First-principles data

TaS2 [R-3m], sheet, 1 layer
functional: r2SCAN+D3(BJ)
work function: 5.09 eV
lab value: TaS2 (P63/mmc): work function = 5.6 eV